Calculated properties

| compound | symmetry | case | observed | method | result |
|---|---|---|---|---|---|
| SrPb2NpO6 | R3 | 237Np Mössbauer spectrum | - | r²SCAN | isomer shift against NpAl2 (Np) -62 mm/s |
| Ba5Al5P | No. 187 | - | - | r²SCAN | colour CIELAB (L*) 75; colour CIELAB (a*) 2; colour CIELAB (b*) 1; colour CIELAB (C*) 2 |
| Ba2La2NiW2O12 | No. 166 | - | Ba2La2NiW2O12 (R-3): ordered moment 1.94 μB (for Ni, 1.7 K, neutron powder diffraction) | r2SCAN+U | site moments (Ni) 1.70 μB |
| Ba3DyRu2O9 | No. 194 | - | - | r²SCAN | net moment without 4f moments 0.00 μB per formula unit |
| Mg2ZrCo9 | No. 166 | - | - | r²SCAN | volume 13.0 Å³ per atom |
| EuScAs | I4/mmm | - | - | r²SCAN | volume 24.6 Å³ per atom |
| MnP-type MoAs | - | - | - | r²SCAN | states at the Fermi level per eV per atom of its element (Mo 4d) 0.88; states at the Fermi level per eV per atom of its element (As 4s) 0.017; states at the Fermi level per eV per atom of its element (As 4p) 0.085 |
| Sr2BiInTe5 | No. 36 | - | - | r2SCAN shifted to the HSE06 gap+SOC | theoretical onset above band gap 0.09 eV; onset of direct absorption at 10 per μm 1.58 eV; direct absorption at 589 nm 23 per μm; efficiency of an ideal solar cell 0.5 μm thick by direct absorption 30.4 % |